{"formula": "ordered W₀.₇₅Mo₀.₂₅S₁.₂₅Te₀.₇₅", "sg": "P3m1, No. 156", "case": "neutral S monovacancy (site 1 of 5), 36-site supercell", "xc": "MS1", "theoretical gap between the highest occupied and lowest unoccupied levels [eV]": 0.000}
{"formula": "Cs₂OsCl₅Br", "sg": "I4mm, No. 107", "xc": "PBEsol", "lowest zone-centre optic mode frequency (negative when imaginary) [cm^-1]": 45.94}
{"formula": "Sc2Rh5CuB2", "sg": "P4/mbm", "case": "Ni substituting for Cu, 1 in 4", "xc": "HSE06", "remark": "doubtful: it includes the strain energy of another functional's geometry", "substitution energy E_sub [eV]": 0.4}
{"formula": "Sr₂AcYO₄I₂", "sg": "Amm2, No. 38", "xc": "revTPSS", "average electron effective mass [m₀]": 0.48}
{"formula": "LaPd₅Al₂ intermetallic", "sg": "I4/mmm, No. 139", "case": "neutral Al monovacancy, 32-site supercell", "xc": "PBEsol", "density of states within about 0.4 eV of the Fermi energy [states/eV per atom]": 0.322}
{"formula": "Sc4ZrAg3", "sg": "P4/mmm", "xc": "HSE06", "density of states within about 0.4 eV of the Fermi energy [states/eV per atom]": 0.765}
{"formula": "Pd6Au5Al", "sg": "Immm", "xc": "HSE06", "theoretical E_gap [eV]": 0.0}
{"formula": "Pd₄BiAs₃ (palladium bismuth arsenide)", "sg": "Imm2, No. 44", "xc": "PBEsol", "theoretical E_gap [eV]": 0.0}
{"formula": "(112̄0)-oriented ordered Mg₀.₂₅Cd₀.₇₅S₀.₇₅Se₀.₂₅ surface", "sg": "P3m1, No. 156", "case": "slab thickness = 10.4 Å", "xc": "LDA", "IP [eV]": 6.0}
{"formula": "Heusler Co₂MnGa", "case": "W dopant on a Mn site, 1 of 8 replaced", "xc": "PBEsol+DMFT", "largest long-lived d-shell local moment in the paramagnetic state [μB]": 3.334, "largest instantaneous d-shell magnetic moment [μB]": 3.535}
{"formula": "(010)-oriented NaCNS surface", "sg": "Pnma, No. 62", "case": "slab thickness = 10.0 Å", "xc": "HSE06", "average nearest-neighbor distance ⟨d_NN⟩ [Å]": 1.595, "film thickness (nucleus to nucleus) [Å]": 8.664, "shortest interatomic distance d_min [Å]": 1.170}
{"formula": "Y2I2Cl", "sg": "C2/m", "case": "Hf substituting for Y (next to 1 Cl), 1 in 12", "xc": "HSE06+D3(BJ)", "theoretical maximum bandgap in the neighbourhood of the Fermi energy [eV]": 0.989, "theoretical gap between the highest occupied and lowest unoccupied levels [eV]": 0.989, "total magnetization of the cell [μB]": 1, "largest single-site spin moment (m_max) [μB]": 0.406}
{"formula": "Sr₃Fe₂PbO₉ (strontium iron lead oxide)", "sg": "P3̄m1, No. 164", "xc": "TM", "density of states within about 0.4 eV of the Fermi energy [states/eV per atom]": 0.233, "degree of spin polarisation around E_F [%]": -23.96, "largest single-site spin moment (m_max) [μB]": 3.199}
{"formula": "ScHfTaO₆ (scandium hafnium tantalum oxide)", "sg": "P4₂nm, No. 102", "case": "neutral Hf monovacancy, supercell size: 36 atoms, reference: pure elements", "xc": "MACE-MPA-0 (machine-learned potential)", "E_form [eV]": 16.1}
{"formula": "CaAuAs (calcium gold arsenide)", "sg": "P6̄m2, No. 187", "case": "(112̄0)-oriented surface, slab thickness = 19.5 Å", "xc": "r2SCAN+rVV10+SOC", "WF [eV]": 3.9}
{"formula": "SrMg₃Ag₂ intermetallic", "sg": "P6/mmm, No. 191", "case": "neutral H in an interstitial position, 36-site supercell", "xc": "HSE06", "density of states within about 0.4 eV of the Fermi energy [states/eV per atom]": 0.417}
{"formula": "(010)-oriented ordered Hg₀.₇₅Zn₀.₂₅S surface", "sg": "Cm, No. 8", "case": "slab thickness = 10.1 Å", "xc": "PBEsol", "surface energy γ [J/m²]": 0.3}
{"formula": "ordered Ta₀.₃₇₅Nb₀.₆₂₅P", "sg": "Amm2, No. 38", "case": "Ti dopant on a Nb site (site 3 of 4), 1 of 10 replaced", "xc": "r²SCAN", "a-axis lattice constant [Å]": 3.330, "b [Å]": 6.657, "lattice parameter c [Å]": 22.91, "average bond length at the dopant site (6 nearest neighbors) [Å]": 2.519, "relative change in volume per atom [%]": -0.227}
{"formula": "sillimanite (Al₂SiO₅)", "case": "Pt dopant on an Al site (6-fold site), 1 of 8 replaced", "xc": "PBEsol", "total magnetization of the cell [μB]": 1, "largest single-site spin moment (m_max) [μB]": 0.560}
{"formula": "CoPd₂ intermetallic", "sg": "I4/mmm, No. 139", "case": "(001)-oriented surface, slab thickness = 5.5 Å", "xc": "r2SCAN+rVV10", "WF [eV]": 4.7}
{"formula": "In3Ga4PAs6", "sg": "Cm", "case": "Zn substituting for Ga (site 3 of 4), 1 in 12", "xc": "WC", "theoretical gap between the highest occupied and lowest unoccupied levels [eV]": 0.000}
{"formula": "h-yttrium indate", "case": "Si dopant on an In site, 1 of 6 replaced", "measured": "undoped YInO3 (P63cm): band gap 3.8 eV (powder, diffuse reflectance edge)", "xc": "HSE06", "remark": "doubtful: the cell isn't fully relaxed", "theoretical maximum bandgap in the neighbourhood of the Fermi energy [eV]": 3.417, "theoretical gap between the highest occupied and lowest unoccupied levels [eV]": 0.000}
{"formula": "PdCu2In", "sg": "P4/mmm", "case": "neutral Cu-on-Pd antisite, 32-atom cell", "xc": "mTASK", "density of states within about 0.4 eV of the Fermi energy [states/eV per atom]": 0.324}
{"formula": "PdZn3", "sg": "Pm-3m", "case": "(111) surface, 4.4 Å film", "xc": "OFR2", "surface energy γ [J/m²]": 1.0}